Computed values

formula & symmetry & system & measured & functional & remark & result \\
\hline
CdHgSTe & P2 & - & - & HSE06@PBE & - & calculated smallest direct gap 0.863 eV \\
yttrium lutetium oxide (YLuO3) & P3m1 & - & - & GW (G0W0 from PBE) & doubtful & calculated band gap 4.42 eV \\
hcp Fe & P63/mmc & +3.38% shear strain between [1-100] and [11-20] & - & PET-OMat-S (machine-learned potential) & - & energy relative to the unstrained cell 5.067 meV/atom; shear stress 4.685 GPa \\
titanium cobalt germanide (TiCoGe) & P-62m & (0001)-plane biaxial strain: +1.6%, cell clamped out of plane & - & PBEsol & doubtful & energy relative to the unstrained cell 7.739 meV/atom \\
ScTaC2 & P63/mmc & -1% biaxial strain in the (11-20) plane & - & PBE & - & lattice constant a 3.207 Å; lattice constant c 10.34 Å; density 8.935 g/cm³; mean distance to the nearest neighbour 2.236 Å; shortest distance from Sc to its first shell of neighbours 2.292 Å; longest distance from Sc to its first shell of neighbours 2.308 Å \\
GeTiO3 & R-3 & - & - & rev-vdW-DF2 & doubtful & calculated smallest direct gap 1.554 eV \\
cubic LaAlO3 & Pm-3m & +1.2% biaxial strain in the (111) plane & unstrained LaAlO3 (Pm-3m): volume = 11.08 Å³/atom (diffraction) & MACE-MPA-0 (machine-learned potential) & - & volume 11.3 Å³/atom \\
Cd2SSe & P3m1 & +1.5% [0001] uniaxial strain & - & PET-OMAD-S (machine-learned potential) & - & energy relative to the unstrained cell 1.097 meV/atom; uniaxial stress, positive in tension 0.915 GPa \\
InBAs2 & P-4m2 & - & - & r2SCAN & - & volume 20.3 Å³/atom \\
CdSnHg2S4 & Pmmm & - & - & PET-MAD-S 1.6 (machine-learned potential) & - & lowest optical phonon at the zone centre (negative if imaginary) -74.85 cm⁻¹ \\
TaNb5C6 & P-6 & - & - & SevenNet-0 (machine-learned potential) & - & volume 12.3 Å³/atom \\
Ge2ZrTiO6 & P4/mmm & - & - & SevenNet-0 (machine-learned potential) & - & lowest optical phonon at the zone centre (negative if imaginary) -302.8 cm⁻¹ \\